Computed values

compound; space group; system; method; remark; result; measured
In2Co2Ir2ZrHf; P-4m2; (001) plane strained biaxially by -2.4%; DFT-r2SCAN; doubtful; energy difference ΔE with respect to the unstrained lattice 12.99 meV per atom; -
MgAg2ZrSe4; I-4; +1.2% biaxial strain in the (001) plane; AM05; -; calculated band gap 1.6 eV; -
FeRb2Se2O6; R-3m; -; DFT-PBEsol; -; ΔHf -1.2 eV/atom; -
Ru5MnSi4; P4/mmm; -; SevenNet-0 (machine-learned potential); not the ground state; "c44 54.32 GPa; ν_VRH 0.389; speed of sound (longitudinal, polycrystalline) 6.237 km s⁻¹; S-wave velocity of the polycrystalline material 2.662 km s⁻¹; θD^el 384.0 K"; -
RuPtCuAl; F-43m; -; WC; doubtful: the average over energy may be far from the value at the Fermi level itself, and can even change the other way; near-Fermi-level density of states (DOS, window half-width ≈ 0.2 eV) 1.321 states/eV per atom; -
PtCoMg4Ba2; Amm2; Amm2 configuration, 44% heteroatomic pairs; SOGGA11; -; "near-Fermi-level density of states (DOS, window half-width ≈ 0.4 eV) 0.892 states/eV per atom; spin polarization P close to the Fermi level -25.84 %; largest on-site spin moment 0.757 μ_B"; -
Ag5Ca4Sr; P4/mmm; (001) plane strained biaxially by +0.5%; DFT-r2SCAN; -; mean atomic volume 26 Å³ per atom; -
AuPF6; C2/c; -; DFT-HSE06; doubtful: it includes the strain energy of another functional's geometry; ΔHf -2.1 eV/atom; -
VWMoMn; P42/mmc; +0.5% uniaxial strain along [001]; MACE-MPA-0 (machine-learned potential); -; "energy difference ΔE with respect to the unstrained lattice 0.379 meV per atom; axial stress under uniaxial loading (tensile positive) 1.694 GPa"; -
CuCoAlIr; P3m1; -; DFT (LDA); -; ΔHf -0.1 eV/atom; -
TiSSe; Pc; -; DFT-r2SCAN; -; total energy with respect to the I212121-ordered phase 0.631 meV per atom; -
SrInAs; P-6m2; -; revTPSS; -; "near-Fermi-level density of states (DOS, window half-width ≈ 0.2 eV) 0.401 states/eV per atom; ⟨vF⟩ 5.921 10⁵ m/s"; -
MgGa6Al; P4/mmm; at 10 GPa; DFT-r2SCAN; -; mean atomic volume 15 Å³ per atom; -
Li14P2N6O3; P-3; (0001) plane strained biaxially by -1.2%; HSE06@PBE; -; calculated minimum direct band gap 5.322 eV; -
Nb3CoBi; P21/m; -; PET-OMat-S (machine-learned potential); -; ΔHf 0.1 eV/atom; -
Bi2PbS4; R-3m; under biaxial strain of -3% in the (0001) plane, other dimensions fixed; DFT-HSE06; -; calculated band gap 1.2 eV; -
Ti2VSi3C6; P3m1; -; WC; -; calculated band gap 0.0 eV; -
3R-molybdenum diselenide; R3m; -; GFN1-xTB (tight binding); doubtful: it relaxed to a cell whose proportions differ from the given one's by over 8%; calculated minimum direct band gap 1.205 eV; MoSe2 (P63/mmc): smallest direct gap = 1.42 eV (bulk)
LaNiSn2; Cmcm; +1.6% biaxial strain in the (001) plane; DFT-r2SCAN; -; "near-Fermi-level density of states (DOS, window half-width ≈ 0.2 eV) 0.446 states/eV per atom; energy difference ΔE with respect to the unstrained lattice 5.083 meV per atom; ⟨σ∥⟩ (tension positive) 2.164 GPa"; -
C10H6Te2; P-1; under an applied pressure of 0.5 GPa; r2SCAN+D3(BJ)-ATM; -; mean atomic volume 12 Å³ per atom; C10H6Te2 (P-1) at ambient pressure: volume = 13.11 Å³/atom (298 K, diffraction)
Ga2In3AsSb4; Imm2; -; PET-MAD-S 1.6 (machine-learned potential); -; ΔHf -0.2 eV/atom; -
Ge4SSe2Te; I-42m; -; PET-OMat-S (machine-learned potential); doubtful: it relaxed to a cell whose proportions differ from the given one's by over 8%; minimum optical phonon frequency ω_min at the Γ point (imaginary modes negative) -105.7 1/cm; -
SbCr2AlO6; R3; -; DFT-r2SCAN; -; B0 200 GPa; -
Cs6OSe2; P-3m1; -; MS2; -; calculated band gap 2.2 eV; -
CuNaSe; P63/mmc; -; DFT (LDA); -; "c44 15.75 GPa; ν_VRH 0.281; speed of sound (longitudinal, polycrystalline) 4.143 km s⁻¹; S-wave velocity of the polycrystalline material 2.286 km s⁻¹; θD^el 285.3 K"; -
Pd4Ni4Pt; I4/mmm; -; EV93; -; "near-Fermi-level density of states (DOS, window half-width ≈ 0.2 eV) 1.448 states/eV per atom; spin polarization P close to the Fermi level -78.11 %; largest on-site spin moment 0.861 μ_B"; -
In4GeSb2Te; I-42m; -; DFT-PBEsol; -; "c44 26.00 GPa; ν_VRH 0.297; speed of sound (longitudinal, polycrystalline) 3.498 km s⁻¹; S-wave velocity of the polycrystalline material 1.880 km s⁻¹; θD^el 193.9 K"; -
HfZrCo2B6; C2/m; -; OFR2; doubtful: it includes the strain energy of another functional's geometry; ΔHf -0.7 eV/atom; -
wurtz-stannite Cu2MgSiS4; -; (001) plane strained biaxially by -1%; r2SCAN0; -; calculated band gap 4.1 eV; unstrained Cu2MgSiS4 (Pmn21): band gap = 3.2 eV (powder, UV/Vis/NIR diffuse reflectance)
Pt3Mn3Fe; P1; -; TASK; -; magnetic moment 0.0 μB/atom; -
InCu6Pt; P-6m2; -; DFT-r2SCAN; -; ΔHf -0.1 eV/atom; -
HfSbS4; C2/m; -; vdW-DF; -; near-Fermi-level density of states (DOS, window half-width ≈ 0.2 eV) 0.299 states/eV per atom; -